First-principles data

With PBE, we obtain for Pb5Hf4ZrO15 (Cmm2) (-1% biaxial strain in the (001) plane) a calculated minimum vertical band gap of 2.574 eV. Calculations on zirconium germanate (ZrGeO4) (C2/m, #12) with LDA yield a calculated minimum vertical band gap of 3.699 eV. With PBE+D3(BJ), we obtain for chalcopyrite ZnGeAs2 (I-42d) (-3% uniaxial strain along [001]) (remark: doubtful: the gap is so narrow that the bands may be crossed or inverted) a calculated minimum vertical band gap of 0.129 eV. In experiments on unstrained ZnGeAs2 (chalcopyrite, I-42d), the band gap is 1.16 eV. With LAK, we obtain for Ge1 Sc4 Te7 (P-3m1, #164) (+0.8% biaxial strain in the (0001) plane) a calculated minimum vertical band gap of 1.136 eV. Calculations on Be1 Li1 Sb1 (P63mc, #186) with GW (G0W0@PBE) yield a calculated minimum vertical band gap of 1.666 eV. With GW (G0W0@LDA), we obtain for K1 Mg1 P1 (P4/nmm, #129) a calculated minimum vertical band gap of 2.652 eV. Calculations on GeBiSb3Te7 (P3m1) with LDA yield a calculated minimum vertical band gap of 0.278 eV. With PBEsol, we obtain for ordered YTa0.5Nb0.5O4 (C2, #5) a calculated minimum vertical band gap of 3.845 eV. Calculations on ZrO2 (P42/nmc) (-2.4% uniaxial strain along [001]) with HSE06@PBE yield a calculated minimum vertical band gap of 5.910 eV. In experiments on ZrO2 (tetragonal, P42/nmc), the smallest direct gap is 5.87 eV (film, nanostructure, 5 nm layers in Al2O3 nanolaminate, Al2O3 absorption subtracted, optical transmission and reflection). Calculations on cubic CsCdCl3 (Pm-3m) with HSE06 yield a calculated minimum vertical band gap of 3.707 eV. As measured, CsCdCl3 (P63/mmc) has an optical gap of 4.75 eV (optical absorption). With PBE, we obtain for In1 N3 Sc2 (C2/m, #12) (+1.6% biaxial strain in the (001) plane) a calculated minimum vertical band gap of 1.253 eV. With PBEsol, we obtain for B1 In3 P4 (P-43m, #215) (at 1 GPa) a calculated minimum vertical band gap of 0.971 eV.